Computed values

PbZr2C MAX phase by r2SCAN meta-GGA => crystal density 8.93 g/cm3, signed distance to the hull of all other phases (positive above) -37 meV per atom, cohesive energy per atom 6.25 eV atom⁻¹, density of states at the Fermi level 0.41 per eV per atom; vs experimental value: density = 9.2 g/cm³ (M2AX (211 MAX phase), theoretical density from lattice parameters)
ThCr2Si2-type Ir2LuSi2 by r2SCAN meta-GGA => crystal density 12.75 g/cm3, signed distance to the hull of all other phases (positive above) -83 meV per atom, cohesive energy per atom 6.69 eV atom⁻¹, density of states at the Fermi level 0.33 per eV per atom
trigonal IrLiSe2 [P-3m1], face: (0 0 1) by r2SCAN+rVV10 => area-weighted mean surface energy from the Wulff construction 0.86 J/m², fractional area of the dominant set of symmetry-equivalent faces on the Wulff polyhedron 38 %, equilibrium crystal shape (ECS) flatness 1.72, elongation of the equilibrium crystal shape 1, Wulff crystal sphericity 0.88, 5 nm particle formation energy -0.615 eV atom⁻¹
tetragonal ZrCrO5 [P4/n] by r2SCAN+rVV10 => heat of formation -2.5 eV atom⁻¹
orthorhombic Ti4YCaSi2 [Amm2] by r2SCAN meta-GGA => total magnetic moment per atom 0.0 μ_B/atom
monoclinic Cd3Au2Pt7(001) [P2/m] by DFT (PBE) => specific surface energy 1.0 J/m²
Ba2CuHgO4 [P4/mmm] by r2SCAN meta-GGA => total magnetic moment per atom 0.0 μ_B/atom
orthorhombic LiBr·H2O [Cmcm] by r2SCAN meta-GGA => heat of formation -1.4 eV atom⁻¹; vs experimental value: formation enthalpy = -662.4 kJ/mol for LiH2BrO (powder, 298.15 K, National Bureau of Standards evaluation of thermochemical measurements)
KSb(BO3)2 [R-3] by r2SCAN meta-GGA => total magnetic moment per atom 0.0 μ_B/atom
monoclinic Mg4Ca3Si4 [Pm] by r2SCAN meta-GGA => heat of formation -0.3 eV atom⁻¹
orthorhombic Zn3As2O6 [Pbam] by r2SCAN+rVV10 => heat of formation -1.5 eV atom⁻¹
LiOs [P-6m2], (0001) surface by DFT (PBE) => E_vac − EF 2.3 eV
monoclinic ZnPbLi2O4 [Pc] by HSE06 hybrid DFT => computed electronic band gap 2.5 eV
Cu: the Cu(111) surface with 2 C and 3 O added, structure 0f4217 by our DFT code (PBEsol) => energy difference ΔE with respect to the starting configuration -0.90 eV
BaCuSb [P63/mmc] by DFT (PBE) => total magnetic moment per atom 0.0 μ_B/atom
rhombohedral YbSm2CF4 [R-3m] by r2SCAN meta-GGA => mean atomic volume 15 Å³ per atom
orthorhombic MgLi4Te3 [Ibca] by r2SCAN meta-GGA => mean atomic volume 26 Å³ per atom
tellurium–gallium complex in a silicon layer of thickness 1.9 µm and dopant density 2×10¹⁴ cm⁻³ by drift-diffusion with capture rates from HSE06-corrected PBE levels and PBE couplings => decimal logarithm of the dark-current density Jd -22.2 A/cm²
AlP/Si with an anion-terminated interface at +1% strain by VASP (PBE) (remark: positive if it keeps its carrier in the second material) => valence-band discontinuity ΔEV 0.609 eV, CBO 0.524 eV
AlSb:Si ([Si] = 10^18.5 cm⁻³, growth temperature 900 °C, anion share 0) by VASP (PBEsol with hybrid band edges) => log₁₀(p/cm⁻³) 18.49, acceptor level measured from the valence-band edge 0.0288 eV, log₁₀ of the solubility C_sol in cm⁻³ 19.36, supersaturation Δμ -0.333 eV
hexagonal PdLaAs(10-12) [P63/mmc] by r2SCAN+rVV10 => E_vac − EF 3.4 eV
tetragonal MgKP [P4/nmm], H at an interstitial site (H_i) by r2SCAN+rVV10, against HSE06's band edges => position of the defect's donor level below E_CBM 1.04 eV, acceptor level of interstitial hydrogen above the valence-band maximum 1.54 eV, deepest defect transition level, from the nearer of the VBM and CBM 1.04 eV
CdTe, doped with 10^20.7 cm⁻³ Ag, grown at 300 °C with anion share 0.8 by our DFT code (r2SCAN) (remark: in holes, at the solubility limit) => log10 of the doping limit per cubic centimeter 18.48
Si(110) with an overlayer of Al by DFT (PBEsol) => interfacial work of separation 2.35 J/m²